Simulation summary

At the r²SCAN+D3(BJ) level, C8H8N18O8 (P-1) (ε_biax = -1% in the (001) plane) shows an atomic volume of 10.0 Å³/atom. As measured, unstrained C8H8N18O8 (P-1) has a volume of 10.31 Å³/atom (85 K, diffraction).
According to PET-OMat-S (machine-learned potential), Rb2KNaCu2Sb2 (Pm) has an atomic volume of 33.4 Å³/atom.
At the SevenNet-l3i5 (machine-learned potential) level, FeRu2Rh (I-4m2) (remark: not the ground state) shows an atomic volume of 13.4 Å³/atom.
At the SevenNet-l3i5 (machine-learned potential) level, Nb2Ti4Co3 (P-3m1) shows an atomic volume of 14.5 Å³/atom.
At the hybrid DFT (HSE06) level, Sr2LaO3F (P4/nmm) shows an atomic volume of 19.4 Å³/atom.
According to OFR2, HfAuGa (P-62m) has an atomic volume of 17.7 Å³/atom.
At the DFT (r2SCAN) level, MgZnSn2P4O16 (C2/m) (ε_biax = +1.5% in the (001) plane) shows an atomic volume of 11.7 Å³/atom.
At the AM05 level, Ni2AgIn4 (R-3m) shows an atomic volume of 19.5 Å³/atom.
At the DFT-PBEsol level, Hf4ZrCo5 (P4/mmm) shows an atomic volume of 15.1 Å³/atom.
At the SevenNet-0 (machine-learned potential) level, CrRu2MgZn (Pmmn) shows an atomic volume of 14.0 Å³/atom.
At the hybrid DFT (HSE06) level, Cu2ZnSiS2Se2 (Fmm2) (at 4 GPa) shows an atomic volume of 18.9 Å³/atom.
At the MACE-MPA-0 (machine-learned potential) level, FeCoO4 (Imm2) shows an atomic volume of 9.9 Å³/atom.
At the PET-OMat-S (machine-learned potential) level, Zr5BSn3 (P6_3/mcm) shows an atomic volume of 20.6 Å³/atom.
At the r²SCAN+rVV10 level, FeNb2S6 (Cm) (+1.6% uniaxial strain along [010]) shows an atomic volume of 18.5 Å³/atom.
According to TPSS, Al5NAs2Sb2 (Cm) has an atomic volume of 23.3 Å³/atom.
At the hybrid DFT (HSE06) level, ScHfTaO6 (P-31c) shows an atomic volume of 12.0 Å³/atom.